First-principles data

| Compound | Symmetry | System | experimental value | Theory | Calculated band gap [eV] |
|---|---|---|---|---|---|
| TiFeN | P4/nmm | - | - | r2SCAN meta-GGA | 0.00 |
| Hg2Zn3Se2STe2 | P1 | P1 order with 54% unlike pairs | - | HSE06 hybrid DFT | 0.93 |
| ordered Sn0.5Ge0.5Se0.5Te0.5 | R3m | +1% [0001] uniaxial strain | - | HSE06 hybrid DFT | 0.34 |
| AlBSb2 | R3m | +0.75% biaxial strain in the (10-10) plane | - | BLYP | 0.00 |
| C6H5PO3 | P21/m | pressure: 1 GPa | - | rVV10 | 2.27 |
| TeSe3O | P1 | pressure: 1 GPa | - | HSE06 hybrid DFT | 1.61 |
| ordered Sr0.5Ca0.5PbTe2 | Imma | ordered Imma structure with 62% unlike-atom pairs | - | r2SCAN meta-GGA | 1.55 |
| ordered Zn0.75Mg0.25S | Cmmm | - | Zn0.75Mg0.25S (alloy, P63mc): band gap = 3.95 eV (film, 300 K, optical transmission) | PBE0 | 1.51 |
| Ni5B2 | Cmmm | treated as non-magnetic | - | DFT (PBEsol) | 0.00 |
| Mo2ZrS3Te3 | P3m1 | - | - | rev-vdW-DF2 | 0.00 |
| ZrSn3TeS7 | Pm | - | - | HSE06+D3(BJ) | 0.00 |
| Mg4IrPtAl2 | P-6m2 | pressure: 6 GPa | - | optB88-vdW | 0.00 |